Computed values

r²SCAN predicts that tetragonal intermetallic Ni7Ga (I4/mmm) (remark: doubtful) has an elastic constant C44 of 131.6 GPa, a Poisson's ratio (Hill average) of 0.301, a longitudinal speed of sound in a polycrystal of 6.002 km/s, a transverse speed of sound in a polycrystal of 3.201 km/s and an elastic Debye temperature of 481.6 K.
r²SCAN predicts that orthorhombic intermetallic TiWCo5Pt (Pmm2) has a density of 12.62 g/cm³, a mean distance to the nearest neighbour of 2.504 Å, a lattice constant a of 3.581 Å, a lattice constant b of 3.642 Å, a lattice constant c of 7.280 Å and a mean distance from the W site to its 12 nearest neighbours of 2.551 Å.
RPA@r2SCAN predicts that monoclinic yttrium chromium boride (Y2Cr2B3) (C2/m) has a formation energy of -0.16 eV/atom.
LDA gives rock salt yttrium nitride a volume of 14.0 Å³/atom. When it is measured, the volume is 14.65 Å³/atom (diffraction).
LDA predicts that hexagonal magnesium aluminum boride (MgAl2B6) (P6/mmm) has a calculated band gap of 0.00 eV.
PBEsol gives orthorhombic Hf4Fe4Cu2Rh2AlIn3 (Fmm2) ((001)-plane biaxial strain: -1%) a calculated band gap of 0.00 eV.
r²SCAN predicts that NpS2 (P4/nmm) has a magnetic moment of 1.26 μB/atom.
PBEsol predicts that rhombohedral cadmium tin chloride (CdSnCl6) (R-3) has a shear modulus (Hill average) of 14.51 GPa, a Young's modulus (Hill average) of 36.62 GPa, an elastic constant C11 of 39.77 GPa, an elastic constant C12 of 11.78 GPa and an elastic constant C13 of 19.94 GPa.
HSE06+D3(BJ) predicts that triclinic indium aluminum gallium selenide (In2AlGa3Se6) (P-1) (P-1 configuration, 40% heteroatomic pairs) has a calculated band gap of 1.60 eV.
HSE12 predicts that rhombohedral intermetallic CrMnCo4Al2 (R-3m) has a magnetic moment of 1.41 μB/atom.
HSE06+D3 gives monoclinic C6H6S6 (P21/c) (+1.6% [010] uniaxial strain) a lattice constant a of 8.082 Å, a lattice constant b of 6.260 Å, a lattice constant c of 10.28 Å, a density of 1.764 g/cm³, a mean distance to the nearest neighbour of 1.311 Å and a shortest distance from C to its first shell of neighbours of 1.084 Å. Experimentally, C6H6S6 (P21/c) has a = 8.111, b = 6.146, c = 10.242 Å (293 K, X-ray diffraction, on the paper's own axes).
OFR2 predicts that Ca2CuAgNiO2S2 (I-4m2) has a calculated band gap of 0.00 eV.
LDA+U predicts that tetragonal CdZn4S2Se3 (I-4m2) has a calculated smallest direct gap of 1.130 eV.
PBEsol predicts that tetragonal scandium indium gallium nitride (Sc2InGa2N5) (I4mm) (remark: doubtful: the gap is so narrow that the bands may be inverted) has a hole mass (harmonic mean over directions) of 0.644 m_e.
MN12-L predicts that sudovikovite (platinum diselenide) ([11-20] axis strained by +1%, remaining dimensions unchanged) has a density of states within about 0.2 eV of the Fermi level of 0.061 states/eV per atom.
DD-RSH-CAM predicts that triclinic CdHgZn2Te2Se2 (P1) has a calculated smallest direct gap of 1.497 eV.
PET-OMAD-S (machine-learned potential) gives Nb2WSi3C6 (P3m1) an elastic constant C44 of 23.05 GPa and a Poisson's ratio (Hill average) of 0.372.
rev-vdW-DF2 predicts that VSeTe (P-3m1) has a volume of 22.4 Å³/atom.
PET-OMat-S (machine-learned potential) gives tetragonal intermetallic ZrMnPd6 (P4/mmm) a lowest optical phonon at the zone centre (negative if imaginary) of 96.93 cm⁻¹.
HSE06 predicts that tetragonal intermetallic Ca3YPt4 (I4/mmm) (remark: without LO-TO splitting) has a highest zone-center phonon of 253 cm-1.
LDA gives tetragonal potassium gold phosphide (KAu2P) (I-42d) (remark: doubtful: it includes the strain energy of another functional's geometry) a formation energy of -0.28 eV/atom.
HSE06 predicts that monoclinic K2In2S3Te (C2) ((010)-plane biaxial strain: +2%) has a lattice constant a of 12.09 Å, a lattice constant b of 7.116 Å, a lattice constant c of 7.579 Å, a density of 3.312 g/cm³, a mean distance to the nearest neighbour of 2.678 Å and a shortest distance from Te to its first shell of neighbours of 2.815 Å.
PET-OMat-S (machine-learned potential) gives orthorhombic intermetallic V2CoAl (Immm) a shear modulus (Hill average) of 95.17 GPa, a Young's modulus (Hill average) of 242.3 GPa, a Poisson's ratio (Hill average) of 0.273, a longitudinal speed of sound in a polycrystal of 7.019 km/s, a transverse speed of sound in a polycrystal of 3.921 km/s and an elastic Debye temperature of 558.6 K.
WC gives hexagonal intermetallic RhCo5 (P-62m) a magnetic moment of 1.50 μB/atom.